Y2Pd14B5 (I41/amd): theory against experiment

### Volume
| source | value | notes |
|---|---|---|
| lab | 14.13 Å³/atom | diffraction |
| r²SCAN | 13.77 Å³/atom | calculated |